## CoWP [Pnma]
DFT (LDA) results
volume: 12 Å³ per atom

## In2GaAlO6 [Cm], -2% biaxial strain in the (001) plane
DFT-PBEsol results
energy relative to the unstrained cell: 7.128 meV/atom
mean in-plane stress, positive in tension: -4.579 GPa

## Fe₄Co₅Zn₃O₁₆ [P4̄m2]
DFT (r2SCAN) results
largest spin moment on one atom: 4.120 μB

## FeSi (iron monosilicide) [Fm3̄m]
DFT (r2SCAN) results
remark: not the ground state
density of states within about 0.2 eV of the Fermi level: 0.970 states/eV per atom
mean Fermi velocity: 5.117 10⁵ m/s
spin polarisation near the Fermi level: -52.30 %
largest spin moment on one atom: 2.590 μB

## ZrVO₄ [Pmc2₁]
PET-OMat-S (machine-learned potential) results
volume: 19 Å³ per atom

## Rb2TlScCl6 [Fm-3m]
DFT-PBEsol results
density: 3.262 g/cm³
mean distance to the nearest neighbour: 2.795 Å
lattice constant a: 10.88 Å
mean distance from the Sc site to its 6 nearest neighbours: 2.465 Å

## quartz (silica) [P3₂21]
DFT-PBEsol results
calculated smallest direct gap: 6.013 eV
experiment: SiO2 (P42/mnm): optical gap 8.75 eV (single crystal, 290 K, optical absorption threshold)

## Pb₂TiSnO₆ [Pmm2]
DFT (LDA) results
calculated band gap: 1.8 eV

## SnZrO₃ [P4mm]
SevenNet-l3i5 (machine-learned potential) results
remark: without LO-TO splitting
top optical phonon: 575 cm⁻¹

## CaCdCo4O8 [F-43m], at 20 GPa
DFT-PBE results
mean electron mass: 0.89 electron masses

## willemite-II silicon nitride, (111) plane strained biaxially by -1%
SevenNet-l3i5+D3(BJ) (machine-learned potential) results
energy relative to the unstrained cell: 3.757 meV/atom
mean in-plane stress, positive in tension: -6.381 GPa

## ordered Mg₀.₅Zn₀.₅O [R3̄m], under uniaxial strain of -0.8% in the [11̄00] direction
DFT-PBEsol results
static permittivity: 16

## SnMgSiGeN₄ [Cm], (001) plane strained biaxially by -1%
HSE06@PBE results
calculated band gap: 1.7 eV

## ScBi₂AlO₆ [R3]
DFT (r2SCAN) results
calculated band gap: 3.4 eV

## CsMgF3 [Pm-3m]
DFT-PBEsol results
lattice constant a: 4.181 Å
density: 4.866 g/cm³
mean distance to the nearest neighbour: 2.264 Å
shortest distance from Mg to its first shell of neighbours: 2.091 Å
longest distance from Mg to its first shell of neighbours: 2.091 Å

## Ga₇SbAs₈ [Pm], lattice parameters set to Ga₇AlAs₈ values
DFT-PBEsol results
density of states within about 0.4 eV of the Fermi level: 0.198 states/eV per atom